DFT results

Within r2SCAN meta-GGA, orthorhombic GdNiO3(121) is found to have a γ_surf of 1.39 J/m².

Interstitial H in ScRh4Cd3 in I4/mmm was studied in r2SCAN meta-GGA, where its E_bind (single H interstitial) equals 0.28 eV, its ΔV on adding one H atom equals 3.5 Å³ and its ΔM_tot of the cell on adding one H atom equals 0.00 μ_B.

InGa2As3 in Cc, no. 9 was studied in r2SCAN meta-GGA, where its magnetic moment per atom equals 0.00 Bohr magnetons per atom.

Mn3Fe2Si3(11-22) in P63/mcm, no. 193 was studied in r2SCAN meta-GGA, where its γ_surf equals 1.88 J/m².

Fe2Co4GaSi in R-3m, no. 166 was studied in r2SCAN meta-GGA, where its shear elastic modulus equals 117 GPa and its tensile modulus equals 299 GPa.

Within HSE06 hybrid DFT, Ba2NbN3 in C2/c, no. 15 is found to have a calculated E_gap of 2.91 eV.

Experiment gives TlBiS2 (R-3m) a band gap of 0.4 eV. Within HSEsol, TlBiS2 in R-3m is found to have a calculated E_gap of 0.69 eV.

Na2YSn(PO4)3 in Cc, no. 9 was studied in HSE06 hybrid DFT, where its calculated E_gap equals 4.63 eV.

Measurements on SrPbO3 (Pnma) find a band gap of 1.76 eV (optical). Within HSE06 hybrid DFT, orthorhombic perovskite SrPbO3 is found to have a calculated E_gap of 1.43 eV.

InAl2As3(010) in Cc, no. 9 was studied in r2SCAN meta-GGA, where its γ_surf equals 0.72 J/m².

Within r2SCAN meta-GGA, AgCd2AlS4 in I-42m, no. 121 is found to have a shear elastic modulus of 19 GPa and a tensile modulus of 52 GPa.

Within r2SCAN meta-GGA, AcAu3Zn2 in Cmcm is found to have a ρ_calc of 12.53 g cm⁻³, an energy relative to competing phases of -23 meV per atom, an atomization energy per atom of 3.40 eV atom⁻¹ and a total density of states (TDOS) at EF of 0.31 per eV per atom.